Simulation summary

WC run on rhombohedral Al2NP (R3m, no. 160), at p = 5 GPa finished: calculated E_gap = 0.00 eV
DD-r2SCANH+SOC run on monoclinic CaInLiS3 (C2/m, no. 12) finished: calculated E_gap = 2.91 eV
DFT-PBEsol run on monoclinic Ga2FeAsS3 (Cm, no. 8) (remark: not the ground state) finished: calculated E_gap = 0.00 eV
r2SCAN+SOC run on rhombohedral SnGeSeTe (R3m, no. 160), at p = 0.5 GPa finished: calculated E_gap = 0.46 eV
DSH run on Mg4SeTe3 (R3m), -2.4% biaxial strain in the (0001) plane, other dimensions held finished: calculated E_gap = 3.62 eV
DFT-HSE06 run on Na2Mg2SbP (P4/nmm), 2 + 2 superlattice finished: calculated E_gap = 1.67 eV
revTPSS run on Pb2Si3C4Ge (I-4m2) finished: calculated E_gap = 0.00 eV
GW (G0W0 from HSE06) run on rhombohedral CaMgBiBr (R-3m, no. 166), using the CaMgBiI cell parameters finished: calculated E_gap = 2.31 eV
DFT-PBEsol run on KLiAg3NBr2 (R3m) finished: calculated E_gap = 0.00 eV
HSE12+SOC run on trigonal Ga5AlSb4As2 (P3m1, no. 156) finished: calculated E_gap = 0.00 eV
DFT-HSE06 run on In4PBiSb2 (R3m) finished: calculated E_gap = 0.00 eV
DD-RSH-CAM run on trigonal Zn2SSe (P3m1, no. 156), (0001) biaxial strain, ε = +0.5% finished: calculated E_gap = 3.13 eV
DFT-HSE06 run on rhombohedral HfTaTi3Ir (R3m, no. 160) finished: calculated E_gap = 0.00 eV
DFT-HSE06 run on tetragonal CuAgCdSnS4 (I-4, no. 82) finished: calculated E_gap = 1.19 eV
HSE12 run on tetragonal SrAuCuGe2 (I-4m2, no. 119), (001) biaxial strain, ε = +1.5% finished: calculated E_gap = 0.00 eV
rev-vdW-DF2 run on triclinic La2YTl3S3TeSe2 (P1, no. 1) finished: calculated E_gap = 1.41 eV
PBE0-1/3+SOC run on orthorhombic RbIO3 (rubidium iodate) (Pmn21, no. 31) finished: calculated E_gap = 5.46 eV; vs observed: RbIO3 (R3m): optical gap 4.0 eV (at an unstated temperature)
rSCAN run on 1T-niobium disulfide finished: calculated E_gap = 0.00 eV; vs observed: NbS2 (phase not stated): band gap 0 eV (a metal, no gap)
DFT-HSE06 run on trigonal Cs6OPo2 (P-3m1, no. 164) finished: calculated E_gap = 2.20 eV
r2SCAN+D3(BJ) run on rhombohedral MgGeN2 (magnesium germanium nitride) (R3m, no. 160) finished: calculated E_gap = 0.67 eV; vs observed: MgGeN2 (Pna21): band gap 4.28 eV (film, optical transmittance)
DFT-HSE06 run on CeScSi (I4/mmm), -3% biaxial strain in the (001) plane, other dimensions held finished: calculated E_gap = 0.00 eV
r2SCAN+SOC run on tetragonal CaIrSn (P4/nmm, no. 129), at p = 4.5 GPa finished: calculated E_gap = 0.00 eV
r2SCANh run on orthorhombic Ge2Sn2S3Te (Amm2, no. 38) finished: calculated E_gap = 1.01 eV
r2SCAN+D3(BJ)-ATM run on tetragonal Cs2BiOF5 (I4mm, no. 107) finished: calculated E_gap = 2.38 eV